Computed values

Experimentally, unstrained InP (cubic, F-43m) has a bulk modulus of 71 GPa. PBEsol predicts that zinc-blende InP [F-43m] (+1.5% biaxial strain in the (111) plane) has a bulk modulus B0 of 60 GPa.
PET-OMat-S (machine-learned potential) gives C15 CaPd2 [Fd-3m] an average volume per atom of 19.3 Å3/atom.
LDA predicts that rhombohedral LaOF [R-3m, rhombohedral] (in the unit cell of YOF) has a harmonic mean of the directional hole effective masses of 2.010 m0.
Measurements on KZnF3 (Pm-3m) find a volume of 13.29 Å³/atom (diffraction). PW91 gives perovskite KZnF3 [Pm-3m] an average volume per atom of 13.8 Å3/atom.
Measurements on unstrained ZnS0.5Te0.5 (alloy) find a band gap of 2.36 eV. LDA gives tetragonal ordered ZnS0.5Te0.5 [P-4m2, tetragonal] (under biaxial strain of -1.5% in the (001) plane) a theoretical VBM–CBM gap of 0.82 eV.
GW (G₀W₀@PBE) predicts that antifluorite Rb2Te [Fm-3m, cubic] has a theoretical minimum vertical band gap of 3.571 eV.
SevenNet-l3i5 (machine-learned potential) predicts that β-NaN3 has an arithmetic mean of the Voigt and Reuss shear moduli of 8.04 GPa, a VRH Young's modulus of 21.87 GPa, a C11 of 32.22 GPa, a C12 of 12.03 GPa, a C13 of 20.24 GPa and a C33 of 100.9 GPa.
r²SCAN predicts that L12 ScAl3 [Pm-3m, cubic] has an e-ph coupling constant of 0.201 and an electronic MFP λe (T = 300 K) of 22.72 nm.